First-principles data

Experiment gives LuVO4 (I41/amd) a band gap of 3.87 eV (luminescence excitation spectra). DD-PBE0 gives zircon-type lutetium vanadate in I4_1/amd a calculated smallest direct gap of 4.940 eV.
LDA predicts that the Ta-Nb-W-Mo compound TaNbW4Mo2 in P-4m2 has a density of states within about 0.2 eV of the Fermi level of 0.423 states/eV per atom.
Experimentally, unstrained SiO2 (C2221) has a volume of 15.08 Å³/atom (diffraction). PET-OMAD-S+D3(BJ) (machine-learned potential) predicts that orthorhombic tridymite (silicon(IV) oxide) in C222_1 (-2% biaxial strain in the (100) plane) has a volume of 14 Å³ per atom.
LDA gives ZrCuAl in P63/mmc a density of states within about 0.2 eV of the Fermi level of 0.844 states/eV per atom.
PBEsol predicts that In8PAs3Sb4 in R3m (remark: metallic, and in good metals electrons carry most of the heat; the lattice part leaves out scattering by electrons, so may be too high) has a lowest optical phonon at the zone centre (negative if imaginary) of 19.28 cm⁻¹, a mean lattice thermal conductivity at 300 K of 6.789 W/(m K), a lattice thermal conductivity across the c axis at 300 K of 7.240 W/(m K), a lattice thermal conductivity along the c axis at 300 K of 5.885 W/(m K) and a mean lattice thermal conductivity at 300 K with a single isotope of each element of 6.807 W/(m K).
PET-OMAD-S (machine-learned potential) gives titanium zinc antimonide (Ti6ZnSb2) in P-62m (remark: without LO-TO splitting) a top optical phonon of 308 cm⁻¹.
Stillinger-Weber (force field) gives HgZn4Se2Te3 in R3m (+2.4% uniaxial strain along [11-20]) (remark: without LO-TO splitting) a top optical phonon of 312 cm⁻¹.
PBEsol gives Y2Mn2FeCoGe4 in C222 an energy of formation of -0.6 eV per atom.
r²SCAN+SOC gives YPt2Cu3 in Imm2 an energy of formation of -0.6 eV per atom.
WC gives ilmenite-type zinc tin trioxide in R-3 (+2.4% uniaxial strain along [0001]) (remark: without LO-TO splitting) a top optical phonon of 595 cm⁻¹.
PBEsol gives cesium mercury telluride (Cs2HgTe) in Fm-3m a volume of 42 Å³ per atom.
r2SCAN gives the Nb-Mn-Ag compound Nb3Mn2Ag in P4/mmm a density of states within about 0.4 eV of the Fermi level of 0.682 states/eV per atom and a highest zone-centre vibration of the computed cell of 298.4 cm⁻¹.
r2SCAN gives strontium lead oxide (Sr3PbO4) in Amm2 (+1.5% biaxial strain in the (100) plane) a volume of 18 Å³ per atom.
optPBE-vdW predicts that Al2GeTe in I-42d (remark: doubtful) has a mean electron mass of 0.14 electron masses.
PBEsol gives Sc3Sb2Se in P-3m1 (remark: without LO-TO splitting) a top optical phonon of 238 cm⁻¹.
vdW-DF-cx+U gives cobalt platinum fluoride (CoPtF6) in R-3 (at 3 GPa) a net moment of 0.4 μB per atom.
PET-MAD-S 1.6+D3(BJ) (machine-learned potential) gives yttrium orthotantalate (YTaO4) in I4_1/amd a bulk modulus of 138 GPa.
Measurements on Ga2AlN3 (alloy, P63mc) find a band gap of 4.09 eV (film, photoluminescence peak). HSE06 gives gallium aluminum nitride (Ga2AlN3) in I-4m2 (at 10 GPa) a calculated band gap of 4.1 eV.
LDA predicts that Sr2SeTe in R-3m has a volume of 32 Å³ per atom.
r2SCAN gives the Hf-V-Co compound Hf2V3Co in R-3m (-1% uniaxial strain along [11-20]) a density of states within about 0.2 eV of the Fermi level of 0.643 states/eV per atom, an energy relative to the unstrained cell of 0.815 meV/atom and a uniaxial stress, positive in tension of -1.580 GPa.
r2SCAN gives the Zr-Pd-In compound ZrPd6In in P4/mmm a resistivity at 300 K of 8 μΩ cm.
r2SCAN predicts that HfTi3O8 in C222 has a lattice constant a of 5.409 Å, a lattice constant b of 9.873 Å, a lattice constant c of 5.416 Å, a density of 5.168 g/cm³ and a mean distance to the nearest neighbour of 1.941 Å.
r²SCAN+rVV10 gives spinel zinc gallium oxide in Fd-3m a volume of 10 Å³ per atom.
AM05 gives the Ta-Nb-Au compound TaNbAu in P4/nmm an energy of formation of -0.1 eV per atom.
N12 predicts that aluminium nitride (AlN) in Fm-3m (-1.5% biaxial strain in the (111) plane) has an energy relative to the unstrained cell of 8.905 meV/atom and a mean in-plane stress, positive in tension of -11.96 GPa.
HSE06 gives Cd2Zn2S3Se in Cmm2 a volume of 23 Å³ per atom.
HSE06 gives Cs2RbAsF6 in Fm-3m a lowest optical phonon at the zone centre (negative if imaginary) of -76.74 cm⁻¹.
In the lab, unstrained NiAl3 (ε, Pnma) shows a density of 3.95 g/cm³. r2SCAN predicts that nickel trialuminide (NiAl3) in C2/m (+1% uniaxial strain along [100]) has a lattice constant a of 8.976 Å, a lattice constant b of 2.760 Å, a lattice constant c of 4.593 Å, a density of 4.178 g/cm³, a mean distance to the nearest neighbour of 2.567 Å and a shortest distance from Al to its first shell of neighbours of 2.543 Å.
PET-OMat-S (machine-learned potential) predicts that beryllium cadmium zinc telluride (Be2CdZn3Te6) in P3m1 has a lowest optical phonon at the zone centre (negative if imaginary) of 17.53 cm⁻¹.
MS1 predicts that the W-Ru compound WRu in P4/nmm has a volume of 15 Å³ per atom.
AM05 predicts that NaGeO6I in P312 has a lowest optical phonon at the zone centre (negative if imaginary) of 132.1 cm⁻¹.
optB86b-vdW predicts that PtZnGe4N4 in P4_2/mcm has a mean electron mass of 0.35 electron masses.